Computed values

(100)-oriented HfSn<sub>2</sub>GeO<sub>8</sub> surface (space group Cmmm), 9.9 Å film; vdW-DF3-opt2; theoretical E<sub>g</sub>^dir 1.210 eV
BSe (space group R-3m); HSE06+D3(BJ); theoretical E<sub>g</sub>^dir 4.009 eV; median photon energy hν for optical transitions 7.223 eV
ScRbGeCl₆ (space group P312, No. 149); r²SCAN; theoretical E<sub>g</sub>^dir 3.487 eV
(110)-oriented Sr2PbO4-type Cd<sub>2</sub>SnO<sub>4</sub> surface, 9.7 Å film; HSE; theoretical E<sub>g</sub>^dir 1.410 eV
(10-10)-oriented GaAl<sub>2</sub>P<sub>3</sub> surface (space group P31m), 17.3 Å film; HSE; theoretical E<sub>g</sub>^dir 2.467 eV
(110)-oriented BaYAgSe<sub>3</sub> surface (space group Cmcm), 8.1 Å film; HSE; theoretical E<sub>g</sub>^dir 2.842 eV
(100)-oriented Na<sub>4</sub>OI<sub>2</sub> surface (space group I4/mmm), 6.9 Å film; HSE; theoretical E<sub>g</sub>^dir 3.178 eV
CdZnSSe (space group Pmn21), (100) surface, 8.1 Å film; r²SCAN; theoretical E<sub>g</sub>^dir 2.400 eV; vs lab value: Cd0.5Zn0.5S0.5Se0.5 (wurtzite, P63mc): band gap = 2.43 eV (film, 300 K, optical transmission)
Hf<sub>2</sub>Sn<sub>2</sub>PtSe<sub>10</sub> (space group Cm); HISS+SOC; theoretical E<sub>g</sub>^dir 1.765 eV
IrSbS (space group Pca21), (100) surface, 12.1 Å film; HISS; theoretical E<sub>g</sub>^dir 1.185 eV
FrInO<sub>2</sub> (space group I-42d); r²SCAN; theoretical E<sub>g</sub>^dir 2.238 eV
(11-20)-oriented CaAgF<sub>3</sub> surface (space group R3c), 5.9 Å film; HISS; theoretical E<sub>g</sub>^dir 5.321 eV
(100)-oriented InGaSSe surface (space group Pmn2<sub>1</sub>), 9.7 Å film; HISS; theoretical E<sub>g</sub>^dir 2.094 eV
W<sub>2</sub>S<sub>2</sub>SeTe (space group Cm), two-dimensional crystal, 1 layer; r2SCAN+D3(BJ); theoretical E<sub>g</sub>^dir 1.592 eV
Ca3N2 (space group P-3m1); WC; theoretical E<sub>g</sub>^dir 2.039 eV; vs lab value: Ca3N2 (α, anti-bixbyite, Ia-3): band gap = 1.55 eV
(010)-oriented Ga<sub>2</sub>PSb surface (space group Cm), 6.1 Å film; GGA-PBEsol (remark: doubtful: the gap is so narrow that the bands may be crossed or inverted); theoretical E<sub>g</sub>^dir 0.345 eV